Computed values

triclinic MgGaAlSe2STe in P1, no. 1 by PBEsol -> mean electron effective mass 0.23 m_e
trigonal MgLaAuP2 in P3m1, no. 156 by r2SCAN -> mean electron effective mass 0.45 m_e
orthorhombic Sr2PtAl in Amm2, no. 38 by BEEF-vdW -> formation energy -0.61 eV/atom
hexagonal SrAuAs in P6_3/mmc, no. 194 by r2SCAN -> formation energy -1.06 eV/atom
tetragonal AgLiHgSiTe4 in I-4, no. 82 by Hartree-Fock+SOC (remark: without LO-TO splitting) -> highest zone-center phonon frequency 390 cm-1
tetragonal Hf2PdPt3 in P4mm, no. 99 by PET-OMAD-S (machine-learned potential) (remark: without LO-TO splitting) -> highest zone-center phonon frequency 174 cm-1
monoclinic Ta5Pt in C2/m, no. 12, +1.5% biaxial strain in (100), no Poisson relaxation by optB88-vdW -> density of states within about 0.2 eV of the Fermi level 0.703 states/eV per atom, energy relative to the unstrained cell 11.60 meV/atom, mean in-plane stress, positive in tension 6.569 GPa
tetragonal Mg4LaGa3 in P4/mmm, no. 123 by PET-MAD-S 1.6 (machine-learned potential) -> bulk modulus 52 GPa
K2GeH6 in Fm-3m by PBEsol -> computed band gap 0.65 eV
tetragonal C2HgN2 in I-42d, no. 122, at 2 GPa by r2SCAN+D3(BJ) (remark: without LO-TO splitting) -> highest zone-center phonon frequency 2276 cm-1; vs observed: C2HgN2 (I-42d) at ambient pressure: highest zone-centre phonon = 2194 cm⁻¹ (infrared spectroscopy)
trigonal BaZn2MgSi2O8 in P-3, no. 147 by LDA -> volume 11.2 Å³/atom
monoclinic SnSi3Ge6 in Cm, no. 8, at 4 GPa by GFN1-xTB (tight binding) -> volume 23.1 Å³/atom
orthorhombic Mg2GeO4 in Imma, no. 74, -1% axial strain in the [001] direction by HSE06 -> volume 10.2 Å³/atom; vs observed: unstrained Mg2GeO4 (Fd-3m): volume = 10.01 Å³/atom (diffraction)
monoclinic Mg2Sn2Se3Te in Cm, no. 8 by PBEsol (remark: doubtful) -> static dielectric constant 70.7
orthorhombic BaSr3SnGe3 in Pmm2, no. 25 by r2SCAN+SOC -> density of states within about 0.2 eV of the Fermi level 0.301 states/eV per atom
tetragonal ScRhNi2 in P4/mmm, no. 123 by r2SCAN (remark: without LO-TO splitting) -> highest zone-center phonon frequency 272 cm-1